First-principles data

DFT (r2SCAN) predicts that SrB2H6 [R-3] has a volume of 9.2 Å³ per atom.
DFT (r2SCAN) gives Chevrel-phase Mo₆HgS₈ a volume of 18.7 Å³ per atom.
r²SCAN+rVV10 gives RbAuTe [Cmcm] a volume of 39.0 Å³ per atom. Measurements on RbAuTe (P63/mmc) find a volume of 32.81 Å³/atom (diffraction).
r²SCAN+rVV10 gives Y₂PbTe₄ [#10] a volume of 35.3 Å³ per atom.
DFT (r2SCAN) predicts that GaAuNa₂ [#194] has a volume of 21.9 Å³ per atom.
DFT (r2SCAN) gives CuPd₂Li₃ [#164] a volume of 13.5 Å³ per atom.
DFT (r2SCAN) predicts that GeS₂ [#62] has a volume of 24.1 Å³ per atom. In the lab, GeS2 (I-42d) shows a volume of 22.88 Å³/atom (diffraction).
DFT (r2SCAN) predicts that PrAgAs2 [Pnma] has a volume of 22.3 Å³ per atom. Experimentally, PrAgAs2 (Pnma) has a volume of 21.57 Å³/atom (diffraction).
r²SCAN+rVV10 predicts that HgXe₃ [#194] has a volume of 51.9 Å³ per atom.
r²SCAN+rVV10 gives BiNaO₂ [#15] a volume of 15.1 Å³ per atom. Measurements on it find a volume of 15.60 Å³/atom (diffraction).
DFT (r2SCAN) predicts that NaPb3S4 [Pm-3m] has a volume of 24.6 Å³ per atom.
r²SCAN+rVV10 gives Bi₄K₅ [#12] a volume of 41.4 Å³ per atom.
r²SCAN+rVV10 predicts that PbFCl-type CaIF has a volume of 23.9 Å³ per atom.
DFT (r2SCAN) gives HgCs₄TeF₄ [#156] a volume of 29.4 Å³ per atom.
r²SCAN+rVV10 predicts that Na2MgSn [P63/mmc] has a volume of 27.2 Å³ per atom. In the lab, Na2MgSn (P63/mmc) shows a volume of 27.85 Å³/atom (293 K, diffraction).
DFT-PBEsol gives Pb₄NaS₅ [#87] a volume of 24.5 Å³ per atom.
DFT (r2SCAN) gives NaMoO3 [P63/mmc] a volume of 12.7 Å³ per atom.
DFT-PBE gives CrBa₃N₃ [#176] a volume of 23.9 Å³ per atom.
r²SCAN+rVV10 gives BiKS₂ [#14] a volume of 27.5 Å³ per atom. Experimentally, BiKS2 (R-3m) has a volume of 27.18 Å³/atom (293 K, diffraction).
DFT (r2SCAN) gives ZnS₂C₂N₂ [#43] a volume of 28.1 Å³ per atom.
HSE06+D3 predicts that InBiTe₃ [#160] has a volume of 30.7 Å³ per atom.
DFT (r2SCAN) gives SnTiOF₄ [#75] a volume of 15.4 Å³ per atom.
DFT (r2SCAN) predicts that Cu2AuPSe4 [Pmn21] has a volume of 21.6 Å³ per atom.
DFT (r2SCAN) predicts that Al₂ZnLi₂O₅ [#4] has a volume of 10.4 Å³ per atom.